First-principles data

In the lab, unstrained Nb2CAs (P63/mmc) shows a band gap of 0 eV (a metal, no gap).
Q: What does LDA+SOC give for Nb2CAs MAX phase [P63/mmc] (+2.4% biaxial strain in the (0001) plane, other dimensions held)?
A: The calculated VBM–CBM gap is 0.00 eV.

Q: What does revTPSS give for tetragonal Rb2Hf2O5 [P4/mmm, No. 123]?
A: The calculated VBM–CBM gap is 2.11 eV.

Task: estimate the PBE result for monoclinic Ta3Nb2VN6 [Pm, No. 6] (ε_biax = -3% in the (100) plane).
Answer: calculated VBM–CBM gap 0.00 eV

Task: estimate the PBE result for orthorhombic PZT 50/50 (Pb2ZrTiO6) [Imm2, No. 44] (under +3% shear between [010] and [001]).
Answer: calculated VBM–CBM gap 2.50 eV

Task: estimate the HSE06@PBE result for tetragonal BaCaHf2O6 [P4/mmm, No. 123].
Answer: calculated VBM–CBM gap 5.40 eV

Q: What does PBEsol give for trigonal Mg2HgSeTe2 [P3m1, No. 156] (lattice parameters set to Cd2HgSeTe2 values)?
A: The calculated VBM–CBM gap is 0.54 eV.

Q: What does PBE give for tetragonal Ba2HfPbO6 [P4/mmm, No. 123] (ε_biax = +2% in the (001) plane)?
A: The calculated VBM–CBM gap is 0.19 eV.

When unstrained WSe2 (layer-type, P63/mmc) is measured, the band gap is 1.2 eV.
Task: estimate the HSE06@PBE result for 2H-tungsten diselenide (ε_biax = +1% in the (0001) plane).
Answer: calculated VBM–CBM gap 1.25 eV

Q: What does mBJ give for rhombohedral B5AlN6 [R3, No. 146]?
A: The calculated VBM–CBM gap is 6.76 eV.

Task: estimate the PW91 result for orthorhombic Ta3Al5 [Pmmm, No. 47] (ε_biax = +2% in the (001) plane).
Answer: calculated VBM–CBM gap 0.00 eV

Task: estimate the PBE+D3 result for trigonal SnSi5C6 [P3m1, No. 156].
Answer: calculated VBM–CBM gap 0.83 eV

Q: What does WC give for TiP [Fm-3m]?
A: The calculated VBM–CBM gap is 0.00 eV.

Q: What does HSE06@PBE give for Ge2SiN4 [I-42d]?
A: The calculated VBM–CBM gap is 4.09 eV.

As measured, Cd0.5Zn0.5S0.5Se0.5 (wurtzite, P63mc) has a band gap of 2.45 eV (film, 300 K, optical transmission).
Task: estimate the PBE+D3(BJ) result for trigonal CdZnSSe [P3m1, No. 156].
Answer: calculated VBM–CBM gap 0.73 eV

Q: What does HSEsol give for TaWO4 [Pmn21]?
A: The calculated VBM–CBM gap is 0.00 eV.

Q: What does HSE06@PBE give for antifluorite lithium telluride (P = 1.5 GPa)?
A: The calculated VBM–CBM gap is 3.07 eV.